First-principles data

Formula	Space group	Case	Theory	Remark	Result	measured
HfNb2Zr3C3N3	P31m, #157	(10-10) surface plane, 9.5 Å film	DFT (PBE)	-	workfunction 3.51 eV	-
Ga4P2AsSb	R3m, #160	(11-20) surface plane, 8.0 Å film	DFT (PBEsol)	-	EA 4.11 eV	-
TiNbSi2	Immm, #71	(100) surface plane, 5.4 Å film	DFT (PBE)	-	average nearest-neighbor distance 2.586 Å; film thickness measured between the outermost atomic centers 3.679 Å; closest atom–atom distance 2.558 Å	-
NiCoSi4	R-3m	Cu substituting for Ni, 1 in 4	PET-OMat-S (machine-learned potential)	-	substitution energy 1.52 eV	-
LaZrBr2	R3m, #160	2D sheet, 2 layers	PBE+D3(BJ)	-	average nearest-neighbor distance 2.915 Å; geometric thickness (center to center of the outermost atoms) 16.51 Å; mean layer spacing 9.809 Å	-
Cu3Sn	P63/mmc	-	DFT (PBEsol)	-	volume per atom 13.8 Å³/atom	Cu3Sn (Cmcm): volume = 14.29 Å³/atom (293 K, diffraction)
B2 CoFe	Pm-3m, #221	(110) surface plane, 12.1 Å film	DFT (PBEsol)	-	DOS near E_F (about ±0.2 eV) 0.711 states/eV per atom; DOS spin polarization near E_F -61.53 %; largest on-site spin moment 2.813 Bohr magnetons	-
BiSbTe3	C2/m, #12	2D sheet, 2 layers	DFT-LDA	-	theoretical bandgap 0.40 eV	-
Ba2CaB2O6	C2/m, #12	(100) surface plane, 12.6 Å film	HSE06@PBE	-	ionization potential (IP) 5.32 eV	-
YScTaNbO8	P2, #3	-	r2SCAN meta-GGA	-	avg. distance from Ta to its 6 NNs 2.009 Å; avg. distance from Nb to its 6 NNs 2.010 Å	-
BaMoS4	I41/a, #88	(001) surface plane, 4.1 Å film	r2SCAN meta-GGA	-	EA 4.14 eV	-
ordered Ga0.25Al0.75N	Cm, #8	(010) surface plane, 7.9 Å film	DFT (PBE)	-	average nearest-neighbor distance 1.859 Å; film thickness measured between the outermost atomic centers 6.404 Å; closest atom–atom distance 1.794 Å	-
MnFeGaAs	P21, #4	(001) surface plane, 14.0 Å film	DFT (PBEsol)	-	γ_surf 1.61 J/m^2	-
tetragonal MoO2	-	(100) surface plane, 11.5 Å film	DFT (PBEsol)	-	net magnetization 0.15 Bohr magnetons per atom	-
BiSbSe2Te	-	2D sheet	optB86b-vdW	-	ionization potential (IP) 5.81 eV	-
AuCuSnBi	P3m1, #156	(11-20) surface plane, 6.7 Å film	r2SCAN meta-GGA	-	workfunction 4.53 eV	-
CuSn3O4	P4mm, #99	-	DFT-LDA	-	DOS near E_F (about ±0.4 eV) 0.197 states/eV per atom	-
SnGeSe4	C2/m	sheet, 2 layers	optB86b-vdW	-	ionization potential (IP) 5.86 eV	-
CdIn2Se3S	P1	-	r2SCAN meta-GGA	-	harmonic mean of the directional hole effective masses 0.375 m₀; ΔH_mix relative to CdIn2Se4 (I-4) and CdIn2S4 (I-4) 1.926 meV/atom	-
ordered InP0.5Sb0.5	P3m1, #156	neutral missing In atom (V_{In}) (next to 1 P and 3 Sb), 36-atom cell, from the pure elements	DFT (PBEsol)	-	E_form 1.61 eV	-
ZrTi2N3	Immm, #71	(010) surface plane, 8.8 Å film	rev-vdW-DF2	-	γ_surf 1.66 J/m^2	-
Mg2ClBr3	P2/m	-	PBE+D3	-	CBM effective mass 0.30 m₀	-
Sn2GeSeTe2	P3m1	(11-20) surface, 8.5 Å film	HSE06@PBE	-	ionization potential (IP) 4.74 eV	-
beta-Si3N4	-	neutral missing Si atom (V_{Si}), 42-atom cell	DFT (PBEsol)	-	average nearest-neighbor outward relaxation at the defect site 0.094 Å; maximum atomic displacement in the host lattice 0.182 Å	-
AlBN2	Pm, #6	N-site C (C_{N}) (4-fold site), 1 in 16	MS2	doubtful	theoretical widest DOS gap near the Fermi level E_F 0.701 eV	-
L1₂-ordered AgPt3	-	-	DFT (PBEsol)	-	E_f 0.04 eV per atom	-
L12 Ag3In	-	(111) surface plane, 9.6 Å film	DFT (PBEsol)	doubtful	DOS near E_F (about ±0.2 eV) 0.404 states/eV per atom	-
TaNb3N4	Imm2	-	PET-MAD-S 1.6 (machine-learned potential)	-	lowest ω_opt(Γ) (< 0 if imaginary) 144.1 cm⁻¹	-
LaBC	I4mm	-	LDA+SOC	-	volume per atom 17.5 Å³/atom	-
Ba2SrHfTi2O9	Cmmm, #65	-	rSCAN	doubtful: the result may have an error that comes from the set-up or the analysis	CBM effective mass 0.75 m₀	-
ordered Al0.5Ga0.5F3	R-3, #148	neutral F interstitial (F_{i}), 32-atom cell, from the pure elements	SevenNet-l3i5 (machine-learned potential)	-	E_form 1.56 eV	-
spinel CdGa2O4	Fd-3m	-	DFT (PBE)	-	volume per atom 11.9 Å³/atom	-